First-principles data

monoclinic As2Se3 in P21/c, -2% uniaxial strain along [001]; HSE06+D3(BJ); average volume per atom 23.6 A^3/atom; vs lab value: unstrained As2Se3 (P21/c): volume = 25.93 Å³/atom (diffraction)
Sr2PdAl3 in P-6m2; vdW-DF3-opt1; electronic density of states near the Fermi level (within about 0.4 eV) 0.625 states/eV per atom
Rb3AgF4 in Immm; PET-MAD-S 1.6 (machine-learned potential); E_f -2.44 eV atom⁻¹
CuAl5 in P-3m1; LDA; electronic density of states near the Fermi level (within about 0.2 eV) 0.410 states/eV per atom